Calculated properties

Compound & Symmetry & measured & Method & Remark & Formation energy [eV/atom] \\
\hline
TaVCSe2 & P3m1 & - & rVV10 & - & -0.66 \\
Y3LuSb2Te2 & Cm & - & PET-OMAD-S (machine-learned potential) & - & -1.25 \\
H$_6$KLiRbRh & #156 & - & PET-OMAD-S (machine-learned potential) & - & -0.43 \\
Ag$_2$MgZn & #123 & - & PBEsol & - & -0.15 \\
La$_2$O$_6$PbSn & #146 & - & PBEsol+D3 & - & -2.51 \\
Au$_2$BaSiTe$_4$ & #23 & - & WC & - & -0.48 \\
AuKTe & #194 & - & PET-MAD-S 1.6 (machine-learned potential) & - & -0.78 \\
zinc-blende ZnTe & - & formation enthalpy -30 kcal/mol (298 K) & PBEsol & - & -0.39 \\
AlInO$_8$W$_2$ & #8 & - & HSE06 & - & -2.16 \\
CuAu-type copper indium sulfide & - & CuInS2 (I-42d): formation enthalpy -222 kJ/mol (give or take 0.034, from 902 to 1,110 K, by Knudsen-cell mass spectrometry) & PBEsol & - & -0.51 \\
Al$_3$Nb$_2$V & #12 & - & PBEsol & - & -0.26 \\
AgCsO$_2$ & #15 & - & LDA & doubtful: it includes the strain energy of another functional's geometry & -0.90 \\
I$_6$In$_2$NaY & #146 & - & r2SCAN & - & -1.29 \\
ZrSnO4 & P212121 & - & LDA & doubtful: it includes the strain energy of another functional's geometry & -2.90 \\
AgAl$_2$LiSe$_4$ & #121 & - & SCAN & doubtful: it includes the strain energy of another functional's geometry & -0.95 \\
Al$_4$AsNP$_2$ & #6 & - & TPSS & doubtful: it includes the strain energy of another functional's geometry & -0.63 \\
Au$_4$InPbTi$_6$ & #139 & - & r2SCAN & doubtful: the cells may be in different spin or electronic states, so their differences needn't come from the stated change & -0.28 \\
S$_3$SeW$_2$ & #44 & - & r2SCAN & - & -0.64 \\
Cs$_2$HfNa$_2$Te$_4$ & #21 & - & r2SCAN & - & -1.20 \\
Ga$_2$O$_5$Pb$_2$ & #46 & - & WC & doubtful: it includes the strain energy of another functional's geometry & -1.42 \\
Gd$_2$MnNi$_2$ & #71 & - & HSE06 & doubtful: it relaxed to a cell whose proportions differ from the given one's by over 8% & -0.29 \\
BaAgSn & Imm2 & - & MS1 & doubtful: it includes the strain energy of another functional's geometry & -0.59 \\
S$_2$Se$_2$VW & #156 & - & HSE06+D3(BJ) & - & -0.91 \\
BSi$_2$Ta$_6$ & #189 & - & r2SCAN & - & -0.49 \\